Na2MgSiTe4 (I-42m)
functional: PBEsol
electron effective mass m*: 0.30 mₑ

KAgO2 (C2/m)
functional: MS-PBEl
electron effective mass m*: 0.92 mₑ

orthorhombic Nb1 Ta1 W1 (Imma)
functional: r2SCAN+rVV10
formation enthalpy: 0.1 eV/atom

trigonal F6 Li2 Pb1 (P3̄1m)
functional: HSE06
remark: without LO-TO splitting
highest Γ-point phonon frequency: 530 cm^-1

trigonal Al4 N1 P3 (P3m1)
functional: LDA
calculated band gap: 0.4 eV

tetragonal Fr2 I5 Mo1 O1 (I4mm), -1.5% uniaxial strain along [110]
functional: HSE06
remark: not the ground state
mean transverse strain ε_trans: 0.597 %

monoclinic Cl6 Mg1 Zn2 (C2/m)
functional: PBEsol+D3(BJ)
calculated band gap: 4.3 eV

TiAu2 (I4/mmm), +2.4% biaxial strain in the (100) plane
functional: PBEsol
atomic volume: 17 Å³/atom
experimental value: unstrained TiAu2 (I4/mmm): volume = 16.74 Å³/atom (diffraction)